DFT results

We ran HSE06 on a thin film exposing the (100) face of Fe4Pd4Ni5 (thickness: approx. 9 Å, indexing: ordered cell, substitution: Pt for outermost Fe) and found that its net magnetization is 1.21 μB/atom. We ran PBEsol on ordered MnAl1.5Ga1.5 [C222] and found that its net magnetization is 0.46 μB/atom. We ran TASK on FePd4Co2Pt2 [C2/m] and found that its net magnetization is 1.09 μB/atom. We ran LDA+U on ordered Hf0.5Ti0.5VO4 [Pm] and found that its net magnetization is 0.17 μB/atom. When the (11-20) surface of Ta3VN4 [P-6m2] (7.2 Å film) is calculated with r2SCAN (remark: doubtful), the net magnetization is 0.05 μB/atom. When the ThCr2Si2-type NpFe2Ge2 (100) surface (4.0 Å thick film) is calculated with TM, the net magnetization is 0.19 μB/atom. We ran BLYP on Co2Pt [C2/m] and found that its net magnetization is 1.24 μB/atom. We ran HSEsol on a thin film exposing the (010) face of CdNiF4 (approximately 10 Å in thickness, {110}-oriented in the parent tetragonal frame, chlorine in place of the outermost fluorine) and found that its net magnetization is 0.33 μB/atom. We ran r2SCAN on the V2Sn (101) surface [I4/mmm] (9.1 Å thick film) (remark: doubtful) and found that its net magnetization is 0.42 μB/atom. We ran r2SCAN on the Co3Ni (10-10) surface [P63/mmc] (8.5 Å thick film) and found that its net magnetization is 1.55 μB/atom. When the KGeVCl6 (11-20) surface [P312] (6.5 Å thick film) is calculated with LDA, the net magnetization is 0.22 μB/atom. When MnPdCo5Ni [Amm2] is calculated with PBEsol, the net magnetization is 1.50 μB/atom. When Fe4Pt5 [I4/mmm] is calculated with r2SCAN, the net magnetization is 1.66 μB/atom. We ran HSE06 on ordered Mo0.5W0.5IrRh3Ni3 [I-42m] (remark: doubtful: the cell isn't fully relaxed) and found that its net magnetization is 0.60 μB/atom. When the HfNi8 (110) surface [I4/mmm] (10.7 Å thick film) is calculated with HSE06, the net magnetization is 0.49 μB/atom. When the TiVO4 (010) surface [Imm2] (5.6 Å thick film) is calculated with SOGGA, the net magnetization is 0.14 μB/atom. When the (0001) surface of MgNi3 [P63/mmc] (6.2 Å film) is calculated with LDA (remark: doubtful), the net magnetization is 0.34 μB/atom. When the Pt4Ni3Sn (100) surface [I4/mmm] (5.8 Å thick film) is calculated with r2SCAN (remark: doubtful), the net magnetization is 0.44 μB/atom. When AlFeNi2C [P4/mmm] is calculated with PBEsol, the net magnetization is 0.16 μB/atom. We ran PBEsol on the (110) surface of HfFe2Ge [Fm-3m] (16.7 Å film) (remark: doubtful) and found that its net magnetization is 0.06 μB/atom. We ran PBEsol on Fe2NiGa [F-43m] and found that its net magnetization is 1.19 μB/atom. As measured, Fe2NiGa (F-43m) has a saturation moment per atom of 1.222 μB (inverse Heusler, Hg2CuTi type, SQUID magnetometry). We ran r2SCAN on the TlMnVCl6 (11-20) surface [P312] (6.3 Å thick film) and found that its net magnetization is 0.78 μB/atom. When the MnNi5 (010) surface [Cmmm] (5.2 Å thick film) is calculated with LDA, the net magnetization is 0.80 μB/atom. When ZrFeSb [P63mc] is calculated with r2SCAN, the net magnetization is 0.52 μB/atom. When Co4Cu [I4/m] is calculated with r²SCAN+rVV10, the net magnetization is 1.48 μB/atom. When the MnZn2N3 (100) surface [Cmc21] (9.4 Å thick film) is calculated with r²SCAN+rVV10 (remark: not the ground state), the net magnetization is 0.33 μB/atom. When the La2ZnCrO6 (11-20) surface [R-3] (11.1 Å thick film) is calculated with HLE16, the net magnetization is 0.20 μB/atom. We ran HISS on the FeCo3 (11-20) surface [R-3m] (7.4 Å thick film) and found that its net magnetization is 2.22 μB/atom. We ran HSE06 on Hägg carbide (Fe5C2) and found that its net magnetization is 1.71 μB/atom. When a (100) film of Fe4Pt2Pd2Ni (about 11 Å thick (on the ordered crystal's own axes)) is calculated with PBEsol, the net magnetization is 1.53 μB/atom. When the (100) surface of CoNi [Pnma] (8.5 Å film) is calculated with r2SCAN, the net magnetization is 1.32 μB/atom. We ran PBEsol+SOC on Fe7GaAl4 [P-3m1] and found that its net magnetization is 1.05 μB/atom.